First-principles data

crystal & symmetry & system & method & remark & result & experiment \\
\hline
Zn2CuAu & Pmmn, orthorhombic & - & MVS & - & D(E) averaged from about 0.2 eV below to about 0.2 eV above E_F 0.256 states/eV per atom & - \\
LiTaIrAl & F-43m & - & DFT (LDA) & - & electron effective mass m* 0.31 m_0 & - \\
SnNaF2Cl & P21/m, monoclinic & point defect V_Cl^0, 30-atom cell, from the pure elements & DFT (r2SCAN) & - & formation energy 3.49 eV & - \\
SrH4N2(110) & I41/amd, tetragonal & 5.8 Å film & DFT-PBEsol & - & computed E_g (direct) 2.406 eV & - \\
IrCuS2 & - & slab model of the (11-20) surface, about 14 Å thick (on the ordered crystal's own axes), with Ru for the outermost Ir & DFT-PBEsol & - & work function φ 4.77 eV & - \\
Ba2HfSe4 & P21/m & Zr substituting for Hf, 1 in 4 & hybrid DFT (HSE06) & doubtful: it includes the strain energy of another functional's geometry & energy of substitution -0.04 eV & - \\
BiInTe2 & R3m, rhombohedral & - & SevenNet-0 (machine-learned potential) & - & C44 11.91 GPa; ν (Hill average) 0.340; longitudinal wave velocity of the polycrystalline aggregate 2.470 km/s; shear sound speed (polycrystalline) 1.218 km/s; θ_D from elastic constants 123.3 K & - \\
ZnCo3Y4 & Pmm2, orthorhombic & point defect V_Y^0 (next to 5 Co and 2 Zn), 32-atom cell & DFT-PBEsol & doubtful: it relaxed to a cell whose proportions differ from the given one's by over 8% & D(E) averaged from about 0.4 eV below to about 0.4 eV above E_F 0.998 states/eV per atom; spin polarisation in the vicinity of the Fermi level -12.39 %; net magnetic moment of the simulation cell (spin only) 4.855 Bohr magnetons; max. atomic spin moment m_s 0.809 Bohr magnetons & - \\
hP12-WB2 & - & point defect Ge_W, 1 in 16 & r2SCAN+SOC & - & D(E) averaged from about 0.4 eV below to about 0.4 eV above E_F 0.294 states/eV per atom & - \\
Pd4Pt2B & Fddd, orthorhombic & - & hybrid DFT (HSE06) & - & D(E) averaged from about 0.4 eV below to about 0.4 eV above E_F 0.599 states/eV per atom & - \\
BaH2TeO2F4(100) & Pmn21, orthorhombic & 12.3 Å film & hybrid DFT (HSE06) & - & computed electronic band gap 6.35 eV & bulk BaH2TeO2F4 (Pmn21): optical gap = 5.9 eV \\
stannite-type SnHgCu2Se4 & - & point defect Ru_Sn, 1 in 5 & DFT-PBEsol & - & energy of substitution 1.70 eV & - \\
Zn2Lu(110) & Imma, orthorhombic & 7.3 Å film & PET-OMAD-S (machine-learned potential) & - & surface energy per unit area 1.42 J/m^2 & - \\
D019 InTi3 & - & point defect Nb_In, 1 in 6 & DFT-PBEsol & - & energy of substitution 1.25 eV & - \\
PtTiO4 & I41md, tetragonal & point defect N_O (next to 2 Pt and 1 Ti), 1 in 24 & hybrid DFT (HSE06) & - & computed max. energy gap near E_F 2.334 eV; computed HOMO-LUMO gap 2.334 eV; net magnetic moment of the simulation cell (spin only) 1 Bohr magnetons; max. atomic spin moment m_s 0.592 Bohr magnetons & - \\
Al8Pd4Sr & C2/m, monoclinic & point defect Au_Pd, 1 in 8 & MACE-MPA-0 (machine-learned potential) & - & energy of substitution 0.95 eV & - \\